First-principles data

MnTl₃Al₂ in P321 by GGA-PBE => lattice parameter a 5.630 angstrom, lattice constant c 10.10 angstrom
Nb₂WMo in Pmm2, ε_biax = +2% in the (001) plane by GGA-PBEsol => D(E) averaged from about 0.2 eV below to about 0.2 eV above E_F 0.637 states/eV per atom
Ga₃AlO₆ in Cm, at a pressure of 4 GPa by SCAN => theoretical smallest valence-to-conduction band gap at the same k-point 3.368 eV [expt.: Al0.5Ga1.5O3 (alloy, monoclinic beta, C2/m): band gap 5.15 eV (film, XPS energy loss onset)]
PtPdSi2 in Pmn21, -1.5% uniaxial strain along [100] by PET-OMAD-S (machine-learned potential) => volume per atom 15 Å³ per atom